Computed values

Within PBE, LiMnCrF6 (No. 146) is found to have a volume per atom of 12 Å³/atom.
LaRh3Ge2 (No. 74) was studied in r2SCAN, where its volume per atom equals 17 Å³/atom.
Zr2TaTe2 (I4/mmm) was studied in PBE, where its volume per atom equals 25 Å³/atom.
When C (P63/mmc) is measured, the volume is 5.66 Å³/atom (diffraction). lonsdaleite (C) (P63/mmc) was studied in r2SCAN+D3, where its volume per atom equals 6 Å³/atom.
Within r2SCAN+U, NbV3O4 (No. 3) is found to have a volume per atom of 10 Å³/atom.
Within r2SCAN+rVV10, CsMo3Te6 (No. 2) (non-spin-polarized) is found to have a volume per atom of 33 Å³/atom.
Zr2TeBr6 (No. 12) was studied in r2SCAN, where its volume per atom equals 35 Å³/atom.
Within r2SCAN, SiO(SO4) (I212121) is found to have a volume per atom of 17 Å³/atom.
TbZrNiSb4 (No. 25) was studied in r2SCAN, where its volume per atom equals 24 Å³/atom.
Within r2SCAN, Ce3Ni6Al14Ge6 (No. 164) is found to have a volume per atom of 18 Å³/atom.
Within r2SCAN+rVV10, Cs2Rh3Nb3Te12 (No. 1) is found to have a volume per atom of 34 Å³/atom.
Within r2SCAN, MnTiN (P4/nmm) is found to have a volume per atom of 11 Å³/atom.